CsLiTe [P6̄m2] was studied in HSE12, where its calculated band-gap energy equals 3.10 eV.
Within TM, Nb₄SnC₂P [P6̄m2] (with the lattice vectors of Nb₄GaC₂P) is found to have a calculated band-gap energy of 0.00 eV.
Mo₂NiRh [Cmmm] was studied in HISS, where its calculated band-gap energy equals 0.00 eV.
Within rVV10, tin diselenide [P6₃/mmc] is found to have a calculated band-gap energy of 0.00 eV. As measured, SnSe2 (P-3m1) has a band gap of 1.23 eV (piezoreflectance and absorption).
Within HSE06, NaAg₂YCl₆ [R3̄] is found to have a calculated band-gap energy of 4.77 eV.
Within rVV10, AlSnTe₃ [P3̄1m] (under biaxial strain of +2% in the (0001) plane, other dimensions fixed) is found to have a calculated band-gap energy of 0.00 eV.
Within r2SCAN, MgB₂SiO₆ [R3̄] is found to have a calculated band-gap energy of 6.69 eV.
Within LDA, Sb4AsPS4 [Cm] (remark: doubtful: the gap is so narrow that the bands may be crossed or inverted) is found to have a calculated band-gap energy of 0.10 eV.